When Mg₃ZnS₄ (I-42m) (temperature: 300) is calculated with HSE06 hybrid DFT, the κ_L,c (300 K, BTE, HSE06) is 15.41 W/m-K.
When bct Sn (I4/mmm) is calculated with r2SCAN meta-GGA, the cell volume per atom is 27 A^3/atom. As measured, it has a volume of 29.51 Å³/atom (diffraction).
When UIr3B2 (P6/mmm) is calculated with r2SCAN meta-GGA, the cell volume per atom is 14 A^3/atom. In the lab, it shows a volume of 13.24 Å³/atom (diffraction).
We ran r2SCAN meta-GGA on Li3Cu2Zn4 (P-3m1) and found that its formation energy from the elements is -0.2 eV atom⁻¹.
When FeIr₅ (Cmmm) is calculated with r2SCAN meta-GGA, the cell volume per atom is 14 A^3/atom.
We ran r²SCAN, from the optical spectrum on Fe3Co7 (P4/mmm) and found that its free-carrier plasma frequency ω_p is 7.08 eV.
When CaNi₃Al₂ (P6/mmm) is calculated with Meep, on r²SCAN, the polarization extinction ratio (PER) of the wire grid at 248 nm is 17.7 dB and the optical transmission through the wire-grid polarizer (WGP) at 248 nm is 41 %.
When a (110)-oriented surface of AuCu3-type ThSn₃ (Pm-3m) is calculated with r²SCAN+rVV10, the γ_surf is 1.0 J m⁻².
We ran Boltzmann equation in r²SCAN on Y₅GaTe₅ (C2/m) (remark: without scattering by electrons; metallic, and in good metals electrons carry most of the heat; the lattice part leaves out scattering by electrons, so may be too high) and found that its ratio of maximum to minimum directional lattice thermal conductivity at room temperature from the Boltzmann transport equation with the r2SCAN functional is 1.97, its lattice thermal conductivity along the least conductive direction at room temperature (BTE, r2SCAN) is 3.91 W/m-K and its κ_l,avg at room temperature (r²SCAN) is 5.3 W/m-K.
We ran r2SCAN meta-GGA on KAlMo₂O₈ (P-3m1) and found that its B_0 is 44 GPa.
When K₂ZnO₂ (Ibam) is calculated with HSE06 hybrid DFT, the theoretical smallest direct gap is 3.71 eV.
We ran HSE06+D3 on defect chalcopyrite CdIn₂Se₄ (I-4) and found that its theoretical energy gap is 1.9 eV. Experimentally, it has a band gap of 1.3 eV (β, indirect, absorption edge).
We ran r2SCAN meta-GGA on Cr₃Mn₈Si₈ (Pnma) and found that its formation energy from the elements is -0.3 eV atom⁻¹.
When GaNb3N4 (Pm-3m) is calculated with r2SCAN meta-GGA, the formation energy from the elements is -0.7 eV atom⁻¹.
We ran r2SCAN meta-GGA on ScNiAl₂ (Cmcm) and found that its 300 K resistivity of 8-nm-wide square nanowires from r2SCAN, corrected for spin-orbit interaction where applicable is 21.3 uOhm cm, its Drude relaxation time at room temperature (r2SCAN, with any spin-orbit correction) is 17.3 fs, its phonon contribution to the electrical resistivity at 77 K (Ziman formula) is 1.83 uOhm cm, its plasma frequency (r2SCAN, with any SOC correction) is 4.07 eV, its relative increase in electron-phonon resistivity with temperature at room temperature in r²SCAN (spin-orbit correction included, if any) is 0.389 % per K and its ρ_max/ρ_min over directions (r2SCAN, SOC-corrected where applicable) is 2.12.
When Sr2LaTa3O11 (Immm) is calculated with HSE06 hybrid DFT, the magnetic moment per atom is 0.0 μB per atom.
We ran r²SCAN+rVV10 on the (10-1) surface of Ca3Al2P4 (C2/c) and found that its γ_surf is 0.8 J m⁻².
We ran r²SCAN+rVV10 on a (01-18)-oriented surface of ZnGaSbTe (R3m) and found that its γ_surf is 0.6 J m⁻².
We ran r²SCAN, from the Fermi surface on Ca₂Ta₁₅O₃₂ (R-3) and found that its mean intraband plasma frequency is 0.58 eV.
We ran r²SCAN+U on Mg₃₀ZnMnO₃₂ (P4/mmm) and found that its theoretical density is 3.77 g/cm^3 and its energy above the convex hull of competing phases is 7 meV per atom.
When Y₅As₄Te (Immm) is calculated with r²SCAN+rVV10, the spin polarization of the current (negative for minority spin) is 0.00 %, the Fermi velocity (RMS average) is 7.41 10⁵ m/s, the smallest unscreened plasma frequency for any polarisation direction is 2.71 eV, the electron mean free path–resistivity product λρ_0 is 36.1 10⁻¹⁶ Ω m², the best-axis ρλ product is 29.5 10⁻¹⁶ Ω m² and the resistivity scaling figure of merit ρ_0 × λ (worst axis) is 49.2 10⁻¹⁶ Ω m².
When NaVO₂(SeO₄)·H₂O (P2₁/c) is calculated with HSE06 hybrid DFT, the theoretical energy gap is 4.7 eV.
We ran r2SCAN meta-GGA on calcite-type GaBO3 (R-3c) and found that its lattice thermal conductivity along the a axis at room temperature from the Boltzmann transport equation with r2SCAN is 16.88 W/m-K, its lattice contribution to the thermal conductivity along b at room temperature (Boltzmann transport, r2SCAN meta-GGA) is 16.88 W/m-K, its c-axis lattice thermal conductivity at room temperature from the Boltzmann transport equation with r2SCAN is 17.48 W/m-K, its phonon mean free path at which the normalized cumulative κ_L reaches 0.5 (BTE with r2SCAN, T = 300 K) is 38.8 nm, its isotopically pure average lattice thermal conductivity at room temperature (r2SCAN, BTE) is 17.42 W/m-K and its Γ_4ph/Γ_total of heat-carrying phonons at room temperature (r2SCAN, BTE) is 3.0 %.
We ran r2SCAN meta-GGA on Y₃As₂Te (C2/m) and found that its phonon-limited resistivity at room temperature along the most conductive direction (r2SCAN) is 20.50 uOhm cm, its ρ_max/ρ_min over crystal directions in r2SCAN is 1.10, its phonon-limited resistivity at 77 K from the Ziman formula (r2SCAN) is 3.32 uOhm cm, its temperature coefficient of resistivity (TCR) due to electron-phonon scattering at room temperature, calculated with r2SCAN is 0.360 % per K, its Drude momentum relaxation time at room temperature calculated with r²SCAN is 15.3 fs and its plasma energy ħω_p (r2SCAN) is 3.87 eV.